SevenNet-0 (machine-learned potential) gives Ti2NbAlC2 in P3m1 (at 3 GPa) a volume of 13 Å³ per atom. SevenNet-0 (machine-learned potential) predicts that ordered In0.5Sc0.5N in P3m1 has a lowest optical phonon at the zone centre (negative if imaginary) of 113.1 cm⁻¹. RPBE gives ordered Ta0.5Nb0.5C in P-3m1 a density of states within about 0.4 eV of the Fermi level of 0.323 states/eV per atom. DFT-PBE gives a freestanding sheet of BiSbSe3 (-1.2% biaxial strain in its plane) a mean electron mass of 0.12 electron masses. SevenNet-0+D3(BJ) (machine-learned potential) predicts that ScGaAl2O6 in Cm (remark: without LO-TO splitting) has a top optical phonon of 811 cm⁻¹. SevenNet-l3i5+D3(BJ) (machine-learned potential) predicts that NaLaHf2O6 in I-42m has a volume of 13 Å³ per atom. When FeB4 (Pnnm) is measured, the volume is 7.28 Å³/atom (diffraction). DFT-PBE predicts that FeB4 in Pnnm has a volume of 7 Å³ per atom. vdW-DF-cx predicts that inverse perovskite Ba3PbO has an energy of formation of -1.6 eV per atom. SCAN predicts that ordered PbS0.2Te0.8 in I4/mmm (at 1 GPa) has a hole mass (harmonic mean over directions) of 0.117 m_e. PW91 predicts that CoFePdNi5 in P4/mmm has a net moment of 1.0 μB per atom. SCAN gives a freestanding sheet of WTe2 (-3% uniaxial strain along a shortest lattice vector) a mean electron mass of 0.42 electron masses. DFT-PBEsol gives TiNb2TaC4 in P2/m a volume of 11 Å³ per atom. DFT (r2SCAN) gives Au2In6Sn in P-3m1 (P-3m1 order with 33% unlike pairs) a lattice constant a of 4.715 Å, a lattice constant c of 12.11 Å, a density of 8.559 g/cm³ and a mean distance to the nearest neighbour of 2.867 Å. DFT-PBEsol gives LaCoAl4 in Pmma (-1.6% uniaxial strain along [001]) a longest distance from Co to its first shell of neighbours of 2.560 Å and a mean transverse strain of 0.332 %. DFT-PBEsol predicts that CoPt2Ni in Cm (-1.5% uniaxial strain along [100], other dimensions held) has a net moment of 0.8 μB per atom. DFT (r2SCAN) gives ThGa2 in I41/amd (+1.6% biaxial strain in the (001) plane, other dimensions held) an energy relative to the unstrained cell of 8.072 meV/atom and a mean in-plane stress, positive in tension of 3.508 GPa.